Crystal & Space group & Case & Functional & Result & measured \\
\hline
Nb$_2$CoNi$_2$Si$_4$ & P3m1, no. 156 & - & PBEsol & bulk elastic modulus 178 GPa & - \\
ordered Cs$_{1.5}$Rb$_{0.5}$IrClBr$_5$ & Pmm2, no. 25 & 8 GPa & r2SCAN & lattice parameter a 6.845 Å; b 6.859 Å; c lattice constant 9.794 Å; ρ 6.279 g cm⁻³; average nearest-neighbor distance 2.639 Å; shortest Cs–X distance (X in the first shell) 3.422 Å & - \\
L10 FePd & P4/mmm & spins parallel & PBEsol & lattice parameter a 2.665 Å; c lattice constant 3.709 Å; ρ 10.22 g cm⁻³; average nearest-neighbor distance 2.644 Å & FePd (L1_0, P4/mmm): a = 2.73, c = 3.73 Å (small primitive tetragonal cell) \\
β-gallium monoselenide & - & +0.5% strain applied along the [0001] axis & rev-vdW-DF2 & mean atomic volume 25.1 Å3/atom & unstrained GaSe (P63/mmc): volume = 24.24 Å³/atom (diffraction) \\